- SnS2 in Fd-3m, temperature: 300: Boltzmann equation in PET-MAD, on a structure that the potential relaxed and DFT didn't mean lattice thermal conductivity at 300 K by the Boltzmann equation in a learned potential 6.57 W/(m K), lattice thermal conductivity in its best direction at 300 K by the Boltzmann equation in a learned potential 6.57 W/(m K), lattice thermal conductivity in its worst direction at 300 K by the Boltzmann equation in a learned potential 6.57 W/(m K), ratio of the best direction's lattice thermal conductivity to the worst's at 300 K by the Boltzmann equation in a learned potential 1.00, mean lattice thermal conductivity with one isotope of each element at 300 K by the Boltzmann equation in a learned potential 6.71 W/(m K), mean width of the phonons, as a share of their frequency, at 300 K by the Boltzmann equation in a learned potential 1.90 % [expt.: SnS2 (P-3m1): thermal conductivity 3.45 W/(m K) (nanostructure, 16 nm, in the basal plane, 295 K, microfabricated thermoelectric measurement platform)]
- In4SnS4 in Pa-3, No. 205, temperature: 300: Boltzmann equation in PET-MAD, on a structure that the potential relaxed and DFT didn't mean lattice thermal conductivity at 300 K by the Boltzmann equation in a learned potential 3.30 W/(m K), lattice thermal conductivity in its best direction at 300 K by the Boltzmann equation in a learned potential 3.30 W/(m K), lattice thermal conductivity in its worst direction at 300 K by the Boltzmann equation in a learned potential 3.30 W/(m K), ratio of the best direction's lattice thermal conductivity to the worst's at 300 K by the Boltzmann equation in a learned potential 1.00, mean lattice thermal conductivity with one isotope of each element at 300 K by the Boltzmann equation in a learned potential 3.30 W/(m K), mean width of the phonons, as a share of their frequency, at 300 K by the Boltzmann equation in a learned potential 1.18 %
- Mg2HgTe3 in Cc, No. 9, temperature: 300: Boltzmann equation in PET-MAD, on a structure that the potential relaxed and DFT didn't mean lattice thermal conductivity at 300 K by the Boltzmann equation in a learned potential 1.46 W/(m K), lattice thermal conductivity in its best direction at 300 K by the Boltzmann equation in a learned potential 1.71 W/(m K), lattice thermal conductivity in its worst direction at 300 K by the Boltzmann equation in a learned potential 1.04 W/(m K), ratio of the best direction's lattice thermal conductivity to the worst's at 300 K by the Boltzmann equation in a learned potential 1.64, mean lattice thermal conductivity with one isotope of each element at 300 K by the Boltzmann equation in a learned potential 1.47 W/(m K), mean width of the phonons, as a share of their frequency, at 300 K by the Boltzmann equation in a learned potential 2.31 %
- Ga4Al2O9 in C2/m, No. 12, temperature: 300: Boltzmann equation in PET-MAD, on a structure that the potential relaxed and DFT didn't mean lattice thermal conductivity at 300 K by the Boltzmann equation in a learned potential 14.48 W/(m K), mean lattice thermal conductivity with one isotope of each element at 300 K by the Boltzmann equation in a learned potential 14.63 W/(m K), mean width of the phonons, as a share of their frequency, at 300 K by the Boltzmann equation in a learned potential 1.08 %, share of the lattice thermal conductivity that is tunnelling between modes at 300 K by the Boltzmann equation in a learned potential 3.55 %, share of the heat-carrying phonons' scattering that is by four-phonon collisions at 300 K by the Boltzmann equation in a learned potential 3.9 %, free path beyond which half of the heat is carried at 300 K by the Boltzmann equation in a learned potential 81.4 nm
- Gd3ScO6 in Ia-3, No. 206, temperature: 300: Boltzmann equation in PET-OMat, on a structure that the potential relaxed and DFT didn't (remark: without scattering by spins) mean lattice thermal conductivity at 300 K by the Boltzmann equation in a learned potential 5.11 W/(m K), lattice thermal conductivity in its best direction at 300 K by the Boltzmann equation in a learned potential 5.11 W/(m K), lattice thermal conductivity in its worst direction at 300 K by the Boltzmann equation in a learned potential 5.11 W/(m K), ratio of the best direction's lattice thermal conductivity to the worst's at 300 K by the Boltzmann equation in a learned potential 1.00, mean lattice thermal conductivity with one isotope of each element at 300 K by the Boltzmann equation in a learned potential 5.13 W/(m K), lattice thermal conductivity along a at 300 K by the Boltzmann equation in a learned potential 5.11 W/(m K)
- Ni4(PO4)3 in I-42d, No. 122, temperature: 300, grain: 20: Boltzmann equation in PET-OMat, on a structure that the potential relaxed and DFT didn't (remark: without scattering by electrons or spins; metallic, and in good metals electrons carry most of the heat; the lattice part leaves out scattering by electrons, so may be too high) mean lattice thermal conductivity at 300 K by the Boltzmann equation in a learned potential 3.86 W/(m K), lattice thermal conductivity in its best direction at 300 K by the Boltzmann equation in a learned potential 4.30 W/(m K), lattice thermal conductivity in its worst direction at 300 K by the Boltzmann equation in a learned potential 2.97 W/(m K), ratio of the best direction's lattice thermal conductivity to the worst's at 300 K by the Boltzmann equation in a learned potential 1.45, mean lattice thermal conductivity with one isotope of each element at 300 K by the Boltzmann equation in a learned potential 3.88 W/(m K), lattice thermal conductivity along a at 300 K by the Boltzmann equation in a learned potential 4.30 W/(m K)
- Dy2MgReO6 in P21/c, temperature: 300: Boltzmann equation in PET-OMat, on a structure that the potential relaxed and DFT didn't (remark: without scattering by spins) mean lattice thermal conductivity at 300 K by the Boltzmann equation in a learned potential 2.99 W/(m K), lattice thermal conductivity in its best direction at 300 K by the Boltzmann equation in a learned potential 3.37 W/(m K), lattice thermal conductivity in its worst direction at 300 K by the Boltzmann equation in a learned potential 2.72 W/(m K), mean lattice thermal conductivity with one isotope of each element at 300 K by the Boltzmann equation in a learned potential 3.00 W/(m K), lattice thermal conductivity along a at 300 K by the Boltzmann equation in a learned potential 2.88 W/(m K), lattice thermal conductivity along b at 300 K by the Boltzmann equation in a learned potential 3.37 W/(m K)
- monoclinic AlNbO4 in C2/m, temperature: 300: Boltzmann equation in PET-OMAD, on a structure that the potential relaxed and DFT didn't mean lattice thermal conductivity at 300 K by the Boltzmann equation in a learned potential 14.90 W/(m K), lattice thermal conductivity in its best direction at 300 K by the Boltzmann equation in a learned potential 19.72 W/(m K), lattice thermal conductivity in its worst direction at 300 K by the Boltzmann equation in a learned potential 11.63 W/(m K), ratio of the best direction's lattice thermal conductivity to the worst's at 300 K by the Boltzmann equation in a learned potential 1.69, mean lattice thermal conductivity with one isotope of each element at 300 K by the Boltzmann equation in a learned potential 14.91 W/(m K), mean width of the phonons, as a share of their frequency, at 300 K by the Boltzmann equation in a learned potential 1.46 % [expt.: thermal conductivity 2 W/(m K) (polycrystal, 90.6% dense, 298 K, laser flash with DSC heat capacity)]